cubic InB3N4 (P-43m, #215); LDA (remark: without LO-TO splitting); ω_max(Γ) 1018 1/cm
tetragonal Mg2Zn3S4Se (I-4m2, #119); AM05; volume per atom 21.3 Å3/atom
monoclinic PbCd4Te2Se3 (Cm, #8); HSE06; volume per atom 33.0 Å3/atom
tetragonal TmBi2O4Br (P4/mmm, #123), (001) plane strained biaxially by -1.5%; PBEsol; volume per atom 16.5 Å3/atom [observed: unstrained TmBi2O4Br (P4/mmm): volume 16.95 Å³/atom (diffraction)]
rhombohedral strontium hafnate (R-3, #148), lattice parameters set to CaHfO3 values; GLLB-SC; calculated E_gap 8.48 eV [observed: unstrained SrHfO3 (cubic perovskite, Pm-3m): band gap 6.1 eV]
SnCGeSi5 (Pmm2); PET-MAD-S 1.6 (machine-learned potential) (remark: without LO-TO splitting); ω_max(Γ) 666 1/cm
rhombohedral Sc2ZnAl3 (R-3m, #166); PBEsol; bulk resistivity at room temperature 21.1 μΩ·cm
MgPb3SnTe5 (R3m); HSE06; volume per atom 32.4 Å3/atom
trigonal Sc2InAl3N6 (P-3m1, #164); PET-OMAD-S+D3(BJ) (machine-learned potential); lowest zone-center optical phonon frequency (negative if imaginary) 97.97 1/cm; average lattice thermal conductivity at 300 K 15.01 W/m-K; lattice contribution to the thermal conductivity normal to the c axis at 300 K 16.51 W/m-K; c-axis component of the lattice thermal conductivity tensor at 300 K 12.02 W/m-K; isotopically pure lattice thermal conductivity κ_pure at 300 K, averaged over x, y and z 15.02 W/m-K
tetragonal Pt4Pd3In (I4/mmm, #139); r²SCAN; E_f -0.25 eV/atom
orthorhombic PbSiGe2 (Pmm2, #25); r²SCAN; E_f 0.23 eV/atom
tetragonal Ca2Ru2GaSi (P4mm, #99); r²SCAN; volume per atom 20.6 Å3/atom
rhombohedral Er2BiTe (R-3m, #166); r²SCAN; average DOS within approximately ±0.2 eV of the Fermi level 1.656 states/eV per atom; mean Fermi velocity ⟨vF⟩ 1.038 10⁵ m/s; spin polarization around the Fermi energy -88.88 %; largest atomic spin magnetic moment 2.617 μB
orthorhombic YGaAl2N4 (Pmm2, #25), +3.6% [010] uniaxial strain; optPBE-vdW; calculated direct gap Eg,dir 2.529 eV
tetragonal HfZr3Ga4Sb4 (I4mm, #107); r²SCAN; volume per atom 21.7 Å3/atom
orthorhombic CsRbAgSb (Ama2, #40), (001) plane strained biaxially by +1.5%; LDA; calculated direct gap Eg,dir 0.948 eV
tetragonal europium digermanide (I4/mmm, #139); HSE06; net spin moment 2.34 μ_B/atom
hexagonal NaBrF2 (P63/mmc, #194), -1% [0001] uniaxial strain; rSCAN; strain-induced change in total energy 0.440 meV per atom; uniaxial stress (+ tensile, − compressive) -0.544 GPa
orthorhombic PtCu3 (Cmmm, #65); EAM (force field) (remark: doubtful: it relaxed to a cell whose proportions differ from the given one's by over 8%); volume per atom 11.8 Å3/atom
tetragonal zinc cyanamide (I-42d, #122), ε = -1.5% along [110], all other strain components zero; HSE06; calculated direct gap Eg,dir 5.309 eV; strain-induced change in total energy 0.891 meV per atom; uniaxial stress (+ tensile, − compressive) -1.436 GPa
tetragonal TiMo5Si4 (P4/mmm, #123); MACE-MPA-0 (machine-learned potential); bulk modulus B0 200 GPa
tetragonal Rb2CdF4 (I4/mmm, #139), (001) plane strained biaxially by +0.8%; HSEsol; calculated E_gap 5.81 eV
hexagonal CaPt3B (P-6m2, #187); PBEsol; bulk modulus B0 185 GPa
full-Heusler MnRu2Sb; PBEsol; net spin moment 1.00 μ_B/atom
orthorhombic cesium lead bromide, ε = +1.6% along [010], all other strain components zero; WC; calculated direct gap Eg,dir 2.908 eV
In3B2As5 (R3m); SCAN (remark: doubtful: it includes the strain energy of another functional's geometry); E_f 0.13 eV/atom
TiCr2 (Fd-3m); HSE06 (remark: without LO-TO splitting); ω_max(Γ) 409 1/cm
orthorhombic HfZr2Ga3Al6 (Fmmm, #69); MS-PBEl (remark: doubtful: the cell isn't fully relaxed); E_f -0.50 eV/atom
monoclinic MgCd2ZnSSe3 (Pm, #6); HSE06; volume per atom 25.9 Å3/atom
cubic Dy2CuAu (Fm-3m, #225); PBEsol; average DOS within approximately ±0.2 eV of the Fermi level 4.841 states/eV per atom; mean Fermi velocity ⟨vF⟩ 0.753 10⁵ m/s; spin polarization around the Fermi energy -88.44 %; largest atomic spin magnetic moment 4.669 μB
B2 RuAl (Pm-3m); r²SCAN; bulk modulus B0 223 GPa [observed: bulk modulus 208 GPa (polycrystal, experimental column of Table 8)]
trigonal BaVBiO6 (P312, #149); PBEsol; G_VRH 25.57 GPa; modulus of elasticity (Hill average) 69.60 GPa; elastic stiffness c11 168.6 GPa; elastic stiffness c12 112.3 GPa; elastic stiffness c13 46.08 GPa